Calculated properties

Sr2PdO3 in C2/c, (100) surface by r2SCAN meta-GGA -> surface energy per unit area 0.72 J/m2
ordered ZnTe₀.₂Se₀.₈ in I4̄ by r²SCANh -> calculated band gap 2.38 eV
SrCa2AlN3 in P21/c, (001) surface by r2SCAN meta-GGA -> surface energy per unit area 1.07 J/m2
Sc₂HCl₂ in C2/m by r2SCAN meta-GGA -> D_calc 2.81 g/cm3, ΔE vs. competing phases 1 meV atom⁻¹, cohesive energy 4.20 eV atom⁻¹, density of states at the Fermi level 0.35 per eV per atom
shandite-type Ni₃Sn₂S₂ in R3̄m, gap: HSE06, wavelength: 248, period: 100, width: 30, height: 225 by Meep, on r²SCAN+rVV10 -> wire-grid polarisation extinction ratio for 248 nm light 47.0 dB, optical transmission through the wire-grid polarizer (WGP) at 248 nm 30 %
SrBe₂N₂ in I4/mcm by r2SCAN meta-GGA -> volume per atom 11.8 Å³ per atom [expt.: volume 11.93 Å³/atom (diffraction)]
HfSiO4 in I41/amd by r2SCAN meta-GGA -> αV/3 at room temperature (r2SCAN, full QHA) 2.8 ppm/K, r²SCAN fraction of the positive part of CTE(300 K) compensated by modes with γi < 0 15 % [expt.: linear thermal expansion coefficient 3.6 10⁻⁶/K (298 to 1573 K, XRD)]
TiTaC₂ in R3̄m by Eliashberg theory (on r²SCAN's linear response, with PBEsol's spin-orbit correction) -> Sommerfeld coefficient γ (r2SCAN, SOC-corrected where applicable) 4.12 mJ/(mol K²), superconducting transition temperature from anisotropic Eliashberg theory in r2SCAN, including any correction for spin-orbit coupling 3.5 K, EPC constant λ 0.53, Tc (iso. Eliashberg, r2SCAN, incl. any SOC correction) 3.2 K, spread of the SC gap Δ(k) over the FS (r2SCAN, incl. any SOC correction) 39 %, intrinsic London penetration depth from r²SCAN, with any correction for spin-orbit coupling 39 nm
AlVO3 in R-3 by r²SCAN+U -> calculated EP at the smallest direct gap 0.01 eV, calculated absorption onset relative to the band gap 0.11 eV, optical anisotropy Δn (589 nm) 0.272, real refractive index (589 nm) 2.20
Bi₄Ga₂S₉ in P3̄c1 by strained cells' stresses (r²SCAN+rVV10) -> longitudinal elastic constant cl (input to AMSET) 102 GPa
zinc-blende GaSb by Meep, on r²SCAN+rVV10 with the gap of HSE06 -> wire-grid polarisation extinction ratio for 365 nm light 36.4 dB, optical transmission through the wire-grid polarizer (WGP) at 365 nm 60 %
Cd2TeS in R3m by r²SCAN+rVV10 -> r2SCAN-BTE phonon thermal conductivity at room temperature, maximised over all directions 3.72 W m-1 K-1
AgMg2InS4 in Pmn21, temperature: 600, bands: hse06, carriers: electrons, doping: 19 by r²SCAN's bands fitted to HSE06's (with spin-orbit coupling) -> Eg of the adopted band structure in HSE06 with spin-orbit interaction 2.90 eV
BiScSe₃ in Pnma, gap: HSE06, wavelength: 589, thickness: 500 by r²SCAN+rVV10 with independent particles and HSE06's gap -> polarization anisotropy of the absorption onset 0.16 eV, absorption coefficient at 589 nm 1.38 per μm, photovoltaic efficiency limit for an absorber thickness of 500 nm 17.8 %, electronic contribution to the relative permittivity at the independent-particle level 9.94
Pr2Ti2O5S2 in I4/mmm by HSE06, on the structure from r²SCANh, of the electrons alone, at long wavelengths -> n (HSE06) 2.376, optical birefringence from the HSE06 hybrid functional 0.011
ordered In₀.₅Al₀.₅Sb in P4̄m2, (100) facet by r2SCAN meta-GGA -> surface energy per unit area 0.54 J/m2